Task: estimate the VASP (PBEsol with hybrid band edges) result for CuInSe2:Zn (N_Zn = 10^17.2 cm⁻³, T_growth = 600 °C, anion share = 1, Cu share = 1) (remark: in holes, at the solubility limit).
Answer: log₁₀ of the upper limit on doping in cm⁻³ 5.167

Q: What does DFT (r2SCAN) give for the (001) surface of BaNd2CuO5 in P4/mbm?
A: The surface formation energy is 1.31 J/m^2.

Task: estimate the DFT (r2SCAN) result for hexagonal NaLi2 in P63/mmc, No. 194.
Answer: calculated Eg 0.00 eV

Q: What does our DFT code (LDA) give for Bi in Rh at 400 °C and −0.5 GPa (remark: positive pressure is hydrostatic tension)?
A: The E_bind(sol–vac) is 0.601 eV, the Ω_rel of the solute is 8.45 Å³, the pre-exponential frequency factor is 2.29 THz and the log10 of the solute diffusion coefficient in cm²/s is -25.44.

Q: What does DFT (PBEsol) give for InSb under −0.7% strain?
A: The formation energy with respect to the binary compounds is 0.0 meV atom⁻¹.

Task: estimate the r2SCAN+rVV10 result for K3WP3 in Cmc21.
Answer: D_calc 3.00 g/cc, cohesive energy of the solid 3.55 eV/atom and DOS at the Fermi level 0.199 per eV per atom

Q: What does DFT (PBE) give for Cl–Si–CH2–Si–Cl dimers at +1.2% strain?
A: The E_strain + E_steric is 0.99 eV per dimer and the E_ion is 5.38 eV.

As measured, BaNb2O6 (C2221) has a band gap of 3.77 eV (powder, diffuse reflectance).
Q: What does G₀W₀@r2SCAN give for orthorhombic BaNb2O6 in Pbam, No. 55?
A: The calculated electronic energy gap Eg in the G0W0 approximation is 4.36 eV.

Q: What does r2SCAN+rVV10 give for trigonal TlCu27I28 in P3, No. 143?
A: The total magnetic moment per atom is 0.00 μB/atom.

Q: What does DFT (r2SCAN) give for tetragonal Th3O4Se2 in I4/mmm, No. 139?
A: The heat of formation is -3.55 eV/atom.

Q: What does DFT (r2SCAN) give for tetragonal HoRhIrSi2 in P4/nmm, No. 129?
A: The heat of formation is -1.19 eV/atom.

Task: estimate the effective-mass theory with HSE06 parameters and dopant level, in ionisation statistics result for boron-doped silicon (2×10¹⁴ cm⁻³) at a strain of +0.45%.
Answer: T_freeze-out 57.2 K

Q: What does a hybrid's calculation of manganese's light (HSE06 ΔSCF on r2SCAN+U's structure, scaled to measurement) give for Ca2MgTeO6 in P21/c?
A: The Mn²⁺ photoluminescence (PL) energy is 1.88 eV.

Task: estimate the band alignment in G0W0 (on r2SCAN's bands) result for a (001)-oriented tetragonal InCrO4Cl surface in P4/n, No. 85.
Answer: E_vac − E_VBM at the G0W0 level 9.75 eV and one-shot GW electron affinity at the most stable facet 5.16 eV

Q: What does DFT (r2SCAN) give for tetragonal ReMn2Ir3 in P4/mmm, No. 123?
A: The maximum on-site magnetic moment is 3.77 μB, the saturation magnetic polarisation Js is 0.12 T, the magnitude of the spin polarization at the Fermi level is 1 % and the lowest energy among non-FM spin configurations, referenced to FM is -112.1 meV per magnetic atom.

Q: What does DFT (PBE) give for BaCaPt in F-43m?
A: The D_calc is 6.08 g/cc, the cohesive energy of the solid is 3.72 eV/atom and the DOS at the Fermi level is 0.09 per eV per atom.

Task: estimate the DFT (r2SCAN) result for rhombohedral LiSiBO4 in R3, No. 146.
Answer: D_calc 2.82 g/cc, energy relative to competing phases 28 meV atom⁻¹ and cohesive energy of the solid 6.14 eV/atom

Q: What does DD-r2SCANH give for tetragonal Be2SiO4 in I-42d, No. 122?
A: The lowest direct band-to-band transition energy minus band gap in DD-r2SCANH is 0.06 eV.

Q: What does VASP (PBEsol with hybrid band edges) give for Be-doped (10^19.8 cm⁻³) GaP alloyed with 41% GaAs and grown at 800 °C with an anion share of 0.55?
A: The base-10 logarithm of the hole concentration per cm³ is 19.50, the acceptor ionization energy EA is 0.0314 eV and the supersaturation Δμ is 0.0622 eV.

Task: estimate the DFT (r2SCAN) result for orthorhombic SmIrSi in Pnma, No. 62.
Answer: D_calc 11.12 g/cc and DOS at the Fermi level 0.32 per eV per atom

Q: What does DFT (PBE) give for a (211)-oriented tetragonal Th2Zn surface in I4/mcm, No. 140?
A: The surface formation energy is 1.12 J/m^2.

Q: What does DFT (r2SCAN) give for cubic CsLiH2 in Fd-3m, No. 227?
A: The total magnetic moment per atom is 0.00 μB/atom.

Task: estimate the DFT (r2SCAN) result for hexagonal CoTe in P63/mmc, No. 194.
Answer: total magnetic moment per atom 0.00 μB/atom

Q: What does VASP (PBEsol) give for 1200 °C-grown Si with 10^20.63/cm³ B doping?
A: The base-10 logarithm of the hole concentration per cm³ is 20.63, the acceptor ionization energy EA is 0.0263 eV, the log₁₀(solubility/cm⁻³) is 20.22 and the supersaturation Δμ is 0.194 eV.

Q: What does DFT (PBEsol) give for orthorhombic MgCoAs in Pnma, No. 62?
A: The average volume per atom is 14.3 A^3/atom.

Q: What does hybrid DFT (HSE06) give for threefold vacancy beside Sn and Nb in polar HfO2 at Δμ(O) = −2 eV?
A: The adiabatic detrapping energy of the first captured electron is 3.42 eV, the vertical excitation energy of the first trapped electron to the conduction band edge is 4.87 eV and the binding energy E_bind is -0.122 eV.

Task: estimate the hybrid DFT (HSE06) result for Rb2CdO2 in Pbcn.
Answer: calculated minimum direct band gap 2.71 eV

Measurements on CaHPO4 (P-1) find a density of 2.92 g/cm³ (298 K).
Q: What does DFT (PBEsol) give for CaHPO4 in P21?
A: The D_calc is 2.85 g/cc.

In the lab, Hg2AsCl2 (C2/m) shows a volume of 25.18 Å³/atom (diffraction).
Task: estimate the DFT (r2SCAN) result for Hg2AsCl2 in C2/m.
Answer: average volume per atom 26.1 A^3/atom

Q: What does RPBE give for a (103)-oriented tetragonal ThPd2Si2 surface in I4/mmm, No. 139?
A: The energy of hydrogen adsorption with the revised Perdew–Burke–Ernzerhof (RPBE) functional is -0.26 eV, the RPBE adsorption energy of CO is -1.04 eV and the RPBE adsorption energy difference ΔE_H − ΔE_CO is 0.77 eV.

Q: What does DFT (r2SCAN) give for a (110)-oriented B2 NiBe surface (without spin polarization)?
A: The electron work function is 5.21 eV.

Q: What does diode avalanche simulation with ionisation coefficients from HSE06-matched PBE bands and PBE phonons give for a 1.7-µm-thick Ga2AsP layer doped at 1 × 10¹⁵ cm⁻³?
A: The breakdown voltage is 69.3 V.